Experimentally, BaWO4 (I41/a) has a bulk modulus of 57 GPa. Within DFT (PBE), scheelite-type BaWO4 (I41/a) is found to have a bulk modulus K of 55 GPa. As measured, Cr2Ti (P63/mmc) has a bulk modulus of 159 GPa (C14). C14 Cr2Ti was studied in vdW-DF-cx, where its bulk modulus K equals 212 GPa. When KNiF3 (Pm-3m) is measured, the bulk modulus is 83.41 GPa (perovskite, 298 K, isothermal, ultrasonic pulse). Within r2SCAN+U, Reuss's bound at 300 K, perovskite potassium trifluoronickelate is found to have a bulk modulus K of 82 GPa. Experiment gives CoPdO2 (R-3m) a bulk modulus of 224 GPa (delafossite, 3rd-order Birch-Murnaghan fit, high-pressure XRD). Within DFT (PBE), delafossite CoPdO2 (R-3m) is found to have a bulk modulus K of 202 GPa. Experiment gives BaMoO4 (I41/a) a bulk modulus of 56 GPa (scheelite, high-pressure synchrotron powder X-ray diffraction). scheelite-type BaMoO4 (I41/a) (on the r2SCAN structure) was studied in AFQMC, under hydrostatic pressure (remark: in a supercell of 12 atoms, carried to the infinite crystal by the RPA), where its bulk modulus K equals 67 GPa. spinel V2FeO4 was studied in optB88-vdW, where its bulk modulus K equals 189 GPa. When YCrO4 (I41/amd) is measured, the bulk modulus is 136 GPa (zircon, powder, 300 K, high-pressure XRD). zircon-type yttrium chromate(V) was studied in r2SCANh, where its bulk modulus K equals 140 GPa. KAl3S2O14H6 (R-3m) was studied in MS2, Reuss's bound, as under hydrostatic pressure, where its bulk modulus K equals 52 GPa. TbPO4 (I41/amd) was studied in PBE0, Reuss's bound, as under hydrostatic pressure, where its bulk modulus K equals 142 GPa. When B4C (R-3m) is measured, the bulk modulus is 235 GPa (ambient, ultrasonic). Within revPBE, B4C (Cm) is found to have a bulk modulus K of 231 GPa. In the lab, LaS (Fm-3m) shows a bulk modulus of 83 GPa (fcc). rock-salt lanthanum monosulphide was studied in BEEF-vdW, where its bulk modulus K equals 77 GPa. Experiment gives CuMnO2 (C2/m) a bulk modulus of 116 GPa (monoclinic distorted delafossite, powder, synchrotron XRD in diamond anvil cell). Within RPBE, Reuss's bound, as under hydrostatic pressure, CuMnO2 (C2/m) is found to have a bulk modulus K of 62 GPa. As measured, Zr (P63/mmc) has a bulk modulus of 92 GPa (hcp (alpha), 300 K, XRD P-V-T data). Within PBEsol, Reuss's bound at 300 K, on the crystal relaxed again in that, α-zirconium is found to have a bulk modulus K of 97 GPa. Experiment gives YAlO3 (Pnma) a bulk modulus of 192 GPa. YAlO3 (Pnma) (on the r2SCAN structure) was studied in AFQMC, under hydrostatic pressure (remark: in a supercell of 20 atoms, carried to the infinite crystal by the RPA), where its bulk modulus K equals 207 GPa. When Mg2Ge (Fm-3m) is measured, the bulk modulus is 54.6 GPa (single crystal, from measured single-crystal elastic constants). Within PBE+D3, antifluorite Mg2Ge (Fm-3m) is found to have a bulk modulus K of 55 GPa. In experiments on CuI (F-43m), the bulk modulus is 35.5 GPa. Within DFT (PBEsol), γ-CuI (F-43m) is found to have a bulk modulus K of 49 GPa.